DFT results

Formula, Space group, Case, Theory, Remark, Result, lab value
Ti2Cr2O7, P-1, -, r2SCAN+U, -, atomic volume 10.3 A^3/atom, -
In10Ca9Ge12O48, F222, -, r²SCAN, -, formation enthalpy -2.25 eV/atom, -
Sr5Tl4O7, C2/m, -, HSE06, -, atomic volume 20.4 A^3/atom, -
Ba6Hf5TiO18, Amm2, -, r²SCAN, -, formation enthalpy -3.61 eV/atom, -
HgOS, Ama2, -, r2SCAN+rVV10, -, compression modulus 31 GPa, -
Al6TiSc2, I4_1/amd, (112) slab, r²SCAN, -, γ_surf 1.55 J/m2, -
Ni2In2O7, Imma, -, r²SCAN, -, shear modulus 118 GPa; elastic modulus (E) 300 GPa, -
SnMgRb2O4, I-4, -, r²SCAN, -, formation enthalpy -2.01 eV/atom, -
BaCu3, R-3m, -, r²SCAN, -, mass per unit volume 6.38 g cm⁻³; E_coh 3.46 eV/atom; DOS at E_F 0.407 per eV per atom, -
Y7Na3Ge2S8, P1, (010) slab, r²SCAN, -, γ_surf 0.69 J/m2, -
Mg3Se2S, Immm, -, DD-r2SCANH with spin-orbit coupling, -, computed bandgap energy 3.61 eV, -
AuKF6, R-3, -, r2SCAN+rVV10, -, formation enthalpy -1.73 eV/atom, -
V2Ga2In2O11, P321, (0001) slab, band alignment in G0W0 (on r2SCAN's bands), -, quasiparticle ionisation energy (IE) from G_0W_0 10.41 eV; G0W0 electron affinity of the most stable surface 5.31 eV, -
Ti3Ni3Sb4, I-43d, -, r²SCAN, -, mass per unit volume 7.68 g cm⁻³; energy relative to competing phases 181 meV/atom; E_coh 4.25 eV/atom, -
PdCaAs, I4_1md, -, r2SCAN+rVV10, -, magnetization M 0.00 μB per atom, -
KSi2As2, Immm, -, r2SCAN+rVV10, -, compression modulus 27 GPa, -
Mo3Te3I, R-3, (11-23) slab, r²SCAN, -, work function φ 4.84 eV, -
Ga18La5Ca6TlO6S36, P1, -, HSE06, -, magnetization M 0.00 μB per atom, -
Pd2Sc23Ga7O48, P1, -, HSE06, -, formation enthalpy -3.11 eV/atom, -
Cd4Li3SbTe8, P-4, -, r2SCAN+rVV10, -, formation enthalpy -0.53 eV/atom, -
Hf2Sc4C4IBr, Pmma, -, r²SCAN, -, Wulff-averaged surface energy 0.53 J/m2; Wulff area ratio A_{hkl}/A_total for the dominant form 73 %; equilibrium crystal shape (ECS) flatness 4.91; elongation of the equilibrium crystal habit 1.09; sphericity Ψ of the equilibrium particle shape 0.60; formation energy E_f of 5 nm NPs -0.944 eV/atom, -
NaLa5S8, I-4, -, r2SCAN+rVV10, -, compression modulus 71 GPa, -
Sc2SrS4, Pnma, -, r2SCAN+rVV10, -, atomic volume 21.5 A^3/atom, volume 21.44 Å³/atom (diffraction)
GaAlTe3, Cc, -, HSE06, -, computed direct gap E_g^dir 1.86 eV; computed electronic band gap E_g with SOC included 1.23 eV, -
Si20S39, P1, -, r2SCAN+rVV10, -, formation enthalpy -0.70 eV/atom, -
In3Co, P4_2/mnm, "(111) slab, slab: large", RPBE, relaxed again to a volume 9% larger than its try's, RPBE adsorption energy of H -0.36 eV; CH3 adsorption energy (RPBE) 0.64 eV; ΔE_H* − ΔE_CH3* from RPBE -1.00 eV, -
Ta6Hf10C15, Im-3m, -, PBEsol, -, magnetization M 0.00 μB per atom, -
ZrMgLi2O4, I-4m2, -, HSE06, -, computed bandgap energy 4.77 eV, -
Ru3Ta2La, I4/mmm, -, r²SCAN, -, magnetization M 0.00 μB per atom, -
In2P3N7, C2/c, -, HSE06, -, computed direct gap E_g^dir 2.47 eV; computed electronic band gap E_g with SOC included 2.29 eV, -
Ta3In2S6, P-62m, (0001) slab, r²SCAN, -, γ_surf 0.02 J/m2, -
NbTa2C3, Immm, -, r²SCAN, -, magnetization M 0.00 μB per atom, -